r2SCAN+rVV10 predicts that simple cubic P has a density of 3.58 g/cm³, an energy above competing phases of 112 meV/atom, a cohesive energy of 3.44 eV/atom and a states at Fermi level of 0.29 per eV per atom. Experimentally, P (white (cubic), I-43m) has a density of 1.83 g/cm³. Experimentally, P (white, I-43m) has a cohesive energy of 315 kJ/mol (enthalpy of atomization at 298 K). hybrid DFT (HSE06) gives NaGeBO4 (I-4) a lattice thermal conductivity in its best direction at 300 K by the Boltzmann equation in HSE06 of 10.34 W/(m K). linear response in r2SCAN predicts that PrPd2Ga3 (P6/mmm) has an electron-phonon coupling λ of 0.54. Boltzmann equation in r2SCAN gives AgZn2InSe4 (I-42m) (temperature: 300) a mean lattice thermal conductivity at 300 K by the Boltzmann equation in r2SCAN of 2.58 W/(m K), a lattice thermal conductivity in its worst direction at 300 K by the Boltzmann equation in r2SCAN of 2.36 W/(m K), a ratio of the best direction's lattice thermal conductivity to the worst's at 300 K by the Boltzmann equation in r2SCAN of 1.14, a mean width of the phonons, as a share of their frequency, at 300 K by the Boltzmann equation in r2SCAN of 2.59 % and a share of the lattice thermal conductivity that is tunnelling between modes at 300 K by the Boltzmann equation in r2SCAN of 4.50 %. r2SCAN+rVV10 gives double perovskite Ba2NiMoO6 a volume of 12.9 Å³/atom. Experiment gives it a volume of 13.03 Å³/atom (diffraction). DFT (r2SCAN) gives Hf2ZrO (Cmmm) a phonon-limited resistivity at 300 K along the best direction in r2SCAN of 16.60 μΩ cm, a ratio of the highest to the lowest resistivity by direction in r2SCAN of 2.31, a phonon-limited resistivity at 77 K by Ziman's formula in r2SCAN of 3.46 μΩ cm, a rise of the phonon-limited resistivity with temperature at 300 K in r2SCAN of 0.373 % per K, a Drude lifetime of the electrons at 300 K in r2SCAN of 13.4 fs and a plasma energy in r2SCAN of 3.87 eV. Meep, on r2SCAN with the gap of HSE06 predicts that Na4TiO4 (P-1) has an efficiency of a flat lens's zone at 633 nm of 12.6 %. TASK predicts that spinel ZnIn2O4 (Fd-3m) has a calculated excess of the least direct gap over the band gap in TASK of 0.03 eV. Boltzmann equation in the hybrid HSE06 predicts that Al2CS (I-42d) has a share of the lattice thermal conductivity that is tunnelling between modes at 300 K by the Boltzmann equation in HSE06 of 0.41 %, a ratio of the best direction's lattice thermal conductivity to the worst's at 300 K by the Boltzmann equation in HSE06 of 1.12, a lattice thermal conductivity in its worst direction at 300 K by the Boltzmann equation in HSE06 of 60.30 W/(m K), a mean width of the phonons, as a share of their frequency, at 300 K by the Boltzmann equation in HSE06 of 0.30 % and a mean lattice thermal conductivity in HSE06 at 300 K of 62.62 W/(m K). DFT (r2SCAN) predicts that the CuInSiS4(100) surface (I-4) has an ionization potential of 6.08 eV. DFT (r2SCAN) gives the TbFeB(001) surface (P4/nmm) a work function of 3.30 eV. G0W0@r2SCAN predicts that ordered Mg2In2.5Al0.5 (P4/m) has a lifetime of electrons at 2 eV by G0W0 of 10.2 fs, an inelastic mean free path of electrons at 2 eV by G0W0 of 12.6 nm, an inelastic mean free path of electrons at 5 eV by G0W0 of 2.58 nm, a lifetime of holes at 2 eV by G0W0 of 9.2 fs and an inelastic mean free path of holes at 2 eV by G0W0 of 9.5 nm.